Formula; Space group; Theory; Result; expt.
Sr2FeF6; P21/c, monoclinic; r2SCAN+U; bulk elastic modulus 45 GPa; -
Sr2BiSbO6; P21/c, monoclinic; DFT (r2SCAN); "antimony 5p occupation number per atom 1.1; antimony 5p band centre (filled states only, valence band top at zero) -4.91 eV; oxygen 2p occupation number per atom 5.2; oxygen 2p band centre (filled states only, valence band top at zero) -2.65 eV"; -
Ba2PbF8; Cm, monoclinic; DFT (r2SCAN); "average Bader volume of Ba 23.0 Å3; average Bader volume of Pb 12.7 Å3; average Bader volume of F 14.1 Å3"; -
RbGa2Bi2; I4/mmm, tetragonal; r2SCAN+rVV10; "orbital-resolved DOS at E_F for Ga 4s (eV⁻¹ per Ga atom) 0.12; orbital-resolved DOS at E_F for Ga 4p (eV⁻¹ per Ga atom) 0.080; orbital-resolved DOS at E_F for Bi 6s (eV⁻¹ per Bi atom) 0.005; orbital-resolved DOS at E_F for Bi 6p (eV⁻¹ per Bi atom) 0.10"; -
NiCl2·6H2O; C2/m; r2SCAN+U+rVV10; "n-type DOS effective mass 16 m0; N_c at 300 K 1.7e+21 cm^-3; energy of the next same-spin conduction band above the lowest conduction band 0.50 eV; hole effective mass m_p* 14 m0; hole DOS mass m_dh 9.6 m0; N_v at 300 K 7.4e+20 cm^-3"; -
K2ScF5; C2/m, monoclinic; r2SCAN shifted to the HSE06 gap; "lowest photon energy with direct absorption coefficient α_dir ≥ 1 μm⁻¹ 9.30 eV; calculated absorption onset energy minus bandgap 0.05 eV; lowest photon energy with direct absorption coefficient α_dir ≥ 10 μm⁻¹ 9.69 eV; α_dir(589 nm) 0.00 per μm; ideal PCE at 0.5 μm absorber thickness (direct transitions only) 0.0 %"; -
C14H9ClF2O2S; P-1; r2SCAN+rVV10; "n-type DOS effective mass 7.8 m0; N_c at 300 K 5.5e+20 cm^-3; spacing of the two lowest CBs 0.01 eV; hole effective mass m_p* 41 m0; hole DOS mass m_dh 15 m0; N_v at 300 K 1.4e+21 cm^-3"; -
Ca3AgGe3; C2/m, monoclinic; DFT (r2SCAN); "CIELAB lightness L* 72; a* coordinate in CIELAB color space 0.00; color parameter b* -5; metric chroma C*_ab 5"; -
Sr3AgF7; Cmcm, orthorhombic; DFT (r2SCAN); volume per atom 16.7 Å3/atom; -
Cu12GeSi3; P4/mmm, tetragonal; DFT (r2SCAN); "shear modulus of elasticity 61.7 GPa; modulus of elasticity in tension 164 GPa; Poisson ratio (ν) 0.33; ρ 8.07 g/cm³; K 158 GPa; A_U 0.41"; -
BaPd2F11; I4/mcm, tetragonal; DFT (r2SCAN); "shear modulus of elasticity 14.4 GPa; modulus of elasticity in tension 38.5 GPa; Poisson ratio (ν) 0.34; ρ 4.00 g/cm³; K 38.9 GPa; A_U 0.46"; -
CaInGa; P63mc; DFT (r2SCAN); "CIELAB lightness L* 87; a* coordinate in CIELAB color space -2; color parameter b* 4; metric chroma C*_ab 5"; -
NaTl2TiBr6; P-1, triclinic; r2SCAN+U+rVV10; asymptotic Curie temperature -1.0 K; -
Na2BiGaBr6; R3; r2SCAN+rVV10; energy separation between the two highest valence bands 1.37 eV; -
Cu15Ta3Nb2S20; P-42m, tetragonal; DFT (r2SCAN); "n-type DOS effective mass 2.1 m0; N_c at 300 K 7.4e+19 cm^-3; spacing of the two lowest CBs 0.14 eV; hole effective mass m_p* 1.0 m0; hole DOS mass m_dh 2.3 m0; N_v at 300 K 8.6e+19 cm^-3"; -
Na3Mn2CrSe6; C2/m; hybrid DFT (HSE06); calculated bandgap energy 0.00 eV; -
BiCu3Ni4O12; Im-3, cubic; r2SCAN+U; "nickel 3d occupation number per atom 8.0; centroid of the occupied Ni 3d PDOS (E_F = 0) -3.71 eV; oxygen 2p occupation number per atom 5.0; centroid of the occupied O 2p PDOS (E_F = 0) -3.42 eV"; -
Ba8Ga10O5(BO3)12; P-1, triclinic; DFT (r2SCAN); "B–O nearest-neighbor distance 1.34 angstrom; Ga–O nearest-neighbor distance 1.80 angstrom; Ba–O nearest-neighbor distance 2.68 angstrom"; -
LaNi3Ga; Imma, orthorhombic; DFT (r2SCAN); E_form -0.39 eV/atom; -
Tb4FeGa12; Im-3m, cubic; DFT (r2SCAN); volume per atom 18.4 Å3/atom; volume = 18.45 Å³/atom (298 K, diffraction)
Y3RhGa3; C2/m, monoclinic; DFT (r2SCAN); "average Bader volume of Y 17.2 Å3; average Bader volume of Rh 24.8 Å3; average Bader volume of Ga 25.7 Å3"; -
SrVHO2; P4/mmm, tetragonal; DFT (r2SCAN); "vanadium 3d occupation number per atom 3.4; vanadium 3d band centre (filled states only, valence band top at zero) -2.47 eV; oxygen 2p occupation number per atom 5.1; oxygen 2p band centre (filled states only, valence band top at zero) -4.29 eV; hydrogen 1s occupation number per atom 1.4; hydrogen 1s band centre (filled states only, valence band top at zero) -4.82 eV"; -
CuAsSe2; Pnma, orthorhombic; r2SCAN+rVV10; E_form -0.14 eV/atom; CuAsSe2 (phase not stated): formation enthalpy = -73.8 kJ/mol, or -0.191 eV/atom (298 K, EMF)
ScWMn4; F-43m, cubic; DFT (r2SCAN); "absorptive part of the interband relative permittivity at 0.5 eV 63; absorptive part of the interband relative permittivity at 0.75 eV 45; absorptive part of the interband relative permittivity at 1 eV 40; absorptive part of the interband relative permittivity at 1.25 eV 33; absorptive part of the interband relative permittivity at 1.5 eV 31; absorptive part of the interband relative permittivity at 2 eV 26"; -